Simulation summary

| Formula | Symmetry | System | Theory | Remark | Result | observed |
|---|---|---|---|---|---|---|
| Lu3ScGe4 | Cm | ε_biax = -1% in the (010) plane | PBEsol | doubtful: the average over energy may be far from the value at the Fermi level itself, and can even change the other way | DOS near E_F (about ±0.2 eV) 0.453 states/eV per atom | - |
| CBr4 phase II | - | at a pressure of 4 GPa | r²SCAN+rVV10 | - | V/N 23.7 Å³/atom | CBr4 (C2/c) at ambient pressure: volume 31.88 Å³/atom (diffraction) |